RbKAl2Si2 (Pmma) | r2SCAN | net magnetization: 0.0 μB per atom
LiScRu4Sb2 (P4/mmm) | r2SCAN | D_calc: 9.55 g cm⁻³ | energy relative to the most stable decomposition products: 101 meV atom⁻¹ | atomization energy per atom: 4.86 eV/atom | Fermi-level density of states: 0.44 per eV per atom
F12Pb2Sr3Tl2 (Cm, monoclinic) | r2SCAN | enthalpy of formation: -3.2 eV/atom
ZnTe–CdTe alloy (10% CdTe) doped with P to 10^20 cm⁻³, grown at 650 °C, anion share 0 and a hydrogen partial pressure of 10^−1 bar, with a post-growth anneal at 400 °C | VASP (PBEsol) (remark: in holes, at the solubility limit) | log10 of the doping limit in cm⁻³: 19.90
2H-I2Pb | r²SCAN+rVV10 | volume per atom: 42 Å³ per atom; vs measured: volume 41.79 Å³/atom (diffraction)
AsBeGaI (I-4m2, tetragonal) | HSE06+D3 | computed minimum direct band gap: 1.75 eV | D_calc: 4.90 g cm⁻³ | energy relative to the most stable decomposition products: 186 meV atom⁻¹
GaLiP2S6 (P312, trigonal) | optB86b-vdW | net magnetization: 0.0 μB per atom
elpasolite Br6Cs2NaY (Fm-3m, cubic) | r2SCAN | net magnetization: 0.0 μB per atom
BaLaNi4Pr2 (001) surface (P21/m, monoclinic), ISPIN = 1 | r2SCAN | surface energy: 0.3 J m⁻²
AlTe2 (R-3m, rhombohedral) | r²SCAN+rVV10 | net magnetization: 0.0 μB per atom
AlRbSi (P4/nmm, tetragonal) | PBE | enthalpy of formation: -0.1 eV/atom
Si, doped with 10^17.2 cm⁻³ Ga, grown at 450 °C | VASP (PBEsol) (remark: an upper limit) | log10 of the compensating charge density in cm⁻³: 12